Simulation summary

Q: What does r²SCAN+SOC give for Mn2Ge (manganese germanide) (#194) (+0.5% biaxial strain parallel to (0001))?
A: The electronic density of states near the Fermi level (within about 0.2 eV) is 0.527 states/eV per atom, the maximum local spin moment is 3.430 μ_B and the maximum absolute m_orb over all atomic sites is 0.014 μ_B.

Q: What does HSE06 give for Mo3B4 (molybdenum boride) (#71)?
A: The minimum optical phonon frequency ω_min at the Γ point (imaginary modes negative) is 14.73 cm⁻¹.

Q: What does PET-OMAD-S (machine-learned potential) give for Na4KH5 (R-3m) (remark: without LO-TO splitting)?
A: The highest Γ-point phonon frequency is 855 cm⁻¹.

Task: estimate the PBEsol result for LiSb3O4Cl2 (#38) (+3% biaxial strain parallel to (100)).
Answer: V/N 17.0 A^3/atom

Task: estimate the HSE06 result for strontium carbonate (#160).
Answer: elastic stiffness constant C13 29.40 GPa, elastic stiffness constant C33 55.86 GPa, elastic stiffness constant C44 22.55 GPa, Poisson's ratio (Voigt–Reuss–Hill average) 0.260, polycrystalline longitudinal elastic wave velocity vl 5.066 km s⁻¹ and speed of sound (shear waves, polycrystal) 2.885 km s⁻¹
As measured, SrCO3 (Pnma) has a longitudinal speed of sound of 5.3 km/s (isotropic average from Brillouin elastic constants) and a transverse speed of sound of 2.8 km/s (isotropic average from Brillouin elastic constants).

Q: What does r2SCAN give for Sn3C (tin carbide) (#166)?
A: The V/N is 23.5 A^3/atom.

Q: What does r2SCAN give for LaCu2SiAs (I4mm)?
A: The formation energy from the elements is -0.68 eV/atom.

Q: What does MS-B86bl give for CaMg3Rh4N4 (calcium magnesium rhodium nitride) (#121)?
A: The V/N is 14.1 A^3/atom.